{"formula": "SnWO5", "sg": "C2", "case": "+1% uniaxial strain along [010]", "xc": "DFT-LDA", "directionally averaged hole effective mass (harmonic mean) [m_0]": 3.038}
{"formula": "Cd3MnS3Se", "sg": "No. 38", "case": "-1% biaxial strain in the (001) plane", "xc": "MACE-MPA-0 (machine-learned potential)", "strain energy [meV per atom]": 0.646, "direction-averaged in-plane stress σ_ip (positive for tension) [GPa]": -0.401}
{"formula": "GeSi5", "sg": "No. 164", "case": "+1% uniaxial strain along [0001]", "xc": "DFT (PBEsol)", "volume per atom [A^3/atom]": 20.7}
{"formula": "C8H6S2", "sg": "No. 14", "case": "+0.75% uniaxial strain along [001]", "xc": "HSE06+D3", "calculated min. direct gap [eV]": 3.590, "directionally averaged hole effective mass (harmonic mean) [m_0]": 4.979, "strain energy [meV per atom]": 0.032, "σ_uniaxial (tensile > 0) [GPa]": -0.010}
{"formula": "N", "sg": "No. 194", "case": "at 1.5 GPa", "xc": "rev-vdW-DF2", "volume per atom [A^3/atom]": 17.1}
{"formula": "orthorhombic CaZrO3", "sg": "Pnma", "case": "-1.6% uniaxial strain along [010]", "xc": "CAM-B3LYP", "calculated band gap E_g [eV]": 8.83}
{"formula": "delafossite ScCuO2", "sg": "No. 166", "case": "+4.5% biaxial strain in the (11-20) plane", "xc": "DFT (PBEsol)", "volume per atom [A^3/atom]": 13.3, "expt.": "unstrained ScCuO2 (R-3m): volume = 12.75 Å³/atom (diffraction)"}
{"formula": "Y3Sc2SiTe5", "sg": "No. 12", "case": "+1.6% biaxial strain in the (010) plane, other dimensions held", "xc": "r2SCAN meta-GGA", "density of states within about 0.4 eV of the Fermi energy [states/eV per atom]": 0.323, "strain energy [meV per atom]": 6.489, "direction-averaged in-plane stress σ_ip (positive for tension) [GPa]": 2.075}
{"formula": "YbB12", "sg": "No. 225", "xc": "DFT (PBEsol)", "volume per atom [A^3/atom]": 7.9, "expt.": "volume = 7.98 Å³/atom (110 K, diffraction)"}
{"formula": "SnC", "sg": "No. 225", "xc": "TM", "remark": "doubtful: it includes the strain energy of another functional's geometry", "total-energy difference E − E_R3m [meV per atom]": 364.9}
{"formula": "Hf2SnSe6", "sg": "No. 162", "xc": "r²SCAN+D3(BJ)", "calculated min. direct gap [eV]": 0.613}
{"formula": "β-CoGa", "case": "+1.5% biaxial strain in the (111) plane", "xc": "HSE06 hybrid DFT", "density of states within about 0.2 eV of the Fermi energy [states/eV per atom]": 0.276, "average v_F [10⁵ m/s]": 3.632, "strain energy [meV per atom]": 5.745, "direction-averaged in-plane stress σ_ip (positive for tension) [GPa]": 5.339}
{"formula": "Mg2SnHg2S5", "sg": "No. 160", "xc": "MACE-MPA-0 (machine-learned potential)", "volume per atom [A^3/atom]": 20.8}
{"formula": "Ba2CdN2", "sg": "No. 139", "case": "+0.5% uniaxial strain along [110]", "xc": "DFT (PBEsol)", "volume per atom [A^3/atom]": 23.4}
{"formula": "WTa3Te8", "sg": "No. 187", "case": "at 2 GPa", "xc": "MS0", "density of states within about 0.4 eV of the Fermi energy [states/eV per atom]": 0.567}
{"formula": "CoRu8", "sg": "No. 139", "xc": "MACE-MPA-0 (machine-learned potential)", "compression modulus [GPa]": 301}